Calculated properties

## tetragonal EuPd2Si2 [I4/mmm]
DFT-PBEsol results
unit cell dimension a: 4.164 Å
cell length c: 9.947 Å
measured: a = 4.24, c = 9.863 Å (300 K, powder X-ray diffraction)

## orthorhombic NaBF4
DFT (LDA) results
unit cell dimension a: 6.614 Å
lattice parameter b: 5.927 Å
cell length c: 6.637 Å
measured: a = 6.842, b = 6.272, c = 6.795 Å (293 K, synchrotron powder XRD, on the paper's own axes)

## cubic ScPd [Pm-3m]
SCAN results
unit cell dimension a: 3.276 Å
measured: a = 3.283 Å (experimental lattice constant quoted from earlier work)

## alpha-Nb2C [Pnma]
HSEsol results
unit cell dimension a: 10.850 Å
lattice parameter b: 3.056 Å
cell length c: 4.932 Å

## orthorhombic In4Te3 [Pnnm]
revTPSS results
unit cell dimension a: 12.721 Å
lattice parameter b: 15.323 Å
cell length c: 4.509 Å
measured: a = 12.749 Å (single crystal, single-crystal X-ray diffraction, on the paper's own axes)

## Ag7AsS6 [P213]
DFT-PBE results
unit cell dimension a: 10.630 Å
measured: a = 10.475 Å (diffraction)

## α-PbAlO(BO3)
DFT (LDA) results
unit cell dimension a: 6.804 Å
lattice parameter b: 5.693 Å
cell length c: 8.025 Å
measured: a = 6.921, b = 5.713, c = 8.021 Å (295 K, powder neutron diffraction, on the paper's own axes)

## B2 PdAl [Pm-3m]
DFT-HSE06 results
unit cell dimension a: 3.053 Å
measured: a = 3.049 Å (CsCl type, phase stable above 1128 K)

## BaTi4O9 [Pmmn]
DFT-PBEsol results
unit cell dimension a: 3.771 Å
lattice parameter b: 14.510 Å
cell length c: 6.298 Å
measured: a = 3.797, b = 14.532, c = 6.294 Å (X-ray powder diffraction, on the paper's own axes)

## orthorhombic FeSiO3 [Pbca]
MS2 results
unit cell dimension a: 5.241 Å
lattice parameter b: 18.441 Å
cell length c: 9.103 Å
measured: a = 5.239, b = 18.417, c = 9.073 Å (diffraction, on the paper's own axes)

## LaPO4 [P21/c]
r²SCAN+D4 results
unit cell dimension a: 6.495 Å
lattice parameter b: 7.073 Å
cell length c: 8.279 Å
angle between the a and c axes: 126.55 deg
measured: a = 6.839, b = 7.075, c = 6.508 Å (monazite, P21/n setting, powder XRD, on the paper's own axes)

## Ba4Ru3O10 [Cmce]
HSEsol results
unit cell dimension a: 5.712 Å
lattice parameter b: 13.095 Å
cell length c: 12.908 Å
measured: a = 5.774 Å (single crystal, 300 K, single-crystal X-ray diffraction, on the paper's own axes)

## Na2Ti3O7 [P21/m]
DFT-PBEsol results
unit cell dimension a: 8.550 Å
lattice parameter b: 3.783 Å
cell length c: 9.105 Å
angle between the a and c axes: 101.73 deg

## CsPbI2Br [Pnma]
DFT-PBEsol results
unit cell dimension a: 8.928 Å
lattice parameter b: 11.546 Å
cell length c: 8.513 Å

## monoclinic BaSnS2 [P21/c]
DFT-PBE results
unit cell dimension a: 6.173 Å
lattice parameter b: 12.496 Å
cell length c: 6.328 Å
angle between the a and c axes: 94.80 deg
measured: a = 6.092, b = 12.162, c = 6.246 Å (monoclinic, P21/c setting, powder XRD, on the paper's own axes)

## argyrodite-type Ag8SiS6 [Pna21]
DFT-PBE results
remark: it relaxed far from the starting structure
unit cell dimension a: 15.170 Å
lattice parameter b: 7.589 Å
cell length c: 10.703 Å
measured: a = 15.058, b = 7.436, c = 10.541 Å (298 K, powder XRD, on the paper's own axes)